I3 P3 Zr2 (Pm) by r²SCAN+D3(BJ) => first-shell ⟨d⟩ at the Zr site 2.563 angstrom
As3 Ga2 In1 (R3) by revTPSS (remark: doubtful: the gap is so narrow that the bands may be crossed or inverted) => theoretical minimum direct band gap 0.098 eV
Ga3 Mg1 (Pm3̄m), same cell size and shape as LuGa₃ by rev-vdW-DF2 => bulk modulus B 51 GPa
PtMoSe3Te (P3m1) by PBE+D3(BJ) => D_calc 8.576 g/cm3, ⟨d_NN⟩ 2.576 angstrom, unit cell dimension a 3.457 angstrom, cell parameter along the c axis 12.26 angstrom, mean bond length between the Pt site and its 6 nearest neighbours 2.543 angstrom
ordered Zr₀.₂₅Ti₀.₇₅Si₂ (Amm2) by r2SCAN => volume per atom 14.9 Å³ per atom
copper monotelluride, two-dimensional crystal, biaxial strain ε_∥ = +1.5% by PET-OMAD-S (machine-learned potential) (remark: without LO-TO splitting) => highest Γ-point phonon frequency 197 cm^-1
Al1 Cu1 (P6̄m2), +1.6% (0001) biaxial strain by EAM (force field) (remark: doubtful: it relaxed to a cell whose proportions differ from the given one's by over 8%) => E(ε) − E(0) 3.435 meV per atom, average in-plane normal stress (+ tensile, − compressive) 2.388 GPa
Bi1 Li5 O1 (F4̄3m) by PBEsol => theoretical minimum direct band gap 0.175 eV
Fe6 Ni1 Pd1 (P4/mmm) by WC => density of states within about 0.2 eV of the Fermi energy 1.038 states/eV per atom, electron spin polarization in an energy window around E_F -57.47 %, maximum spin magnetic moment on a single atom 2.692 Bohr magnetons
ordered WS₁.₂₅Se₀.₇₅ (P3m1) by WC => theoretical minimum direct band gap 0.742 eV
ordered Ba₀.₅Ca₀.₅TiO₃ (P4/mmm), +2.4% (110) biaxial strain by LDA => E(ε) − E(0) 15.52 meV per atom, average in-plane normal stress (+ tensile, − compressive) 8.702 GPa
Ba8 H2 O1 Sb4 (I4/mmm) by PBEsol => ΔE_f -1.18 eV atom⁻¹
2H-aluminum nitride, under uniaxial strain of +2% in the [112̄0] direction by PBE (remark: without LO-TO splitting) => highest Γ-point phonon frequency 702 cm^-1; vs experimental value: AlN (F-43m): highest zone-centre phonon 646 cm⁻¹ (film, infrared spectroscopic ellipsometry)
Ba2 O6 Sn1 Ti1 (Pmm2) by PBEsol => ΔE_f -2.74 eV atom⁻¹
Bi1 Sb1 Se4 Sn1, two-dimensional crystal by HSE06@PBE (remark: doubtful) => electron affinity 4.93 eV
zinc-blende aluminum arsenide (F4̄3m), under 6 GPa pressure by GFN1-xTB (tight binding) => volume per atom 20.2 Å³ per atom; vs experimental value: AlAs (F-43m) at ambient pressure: volume 22.67 Å³/atom (diffraction)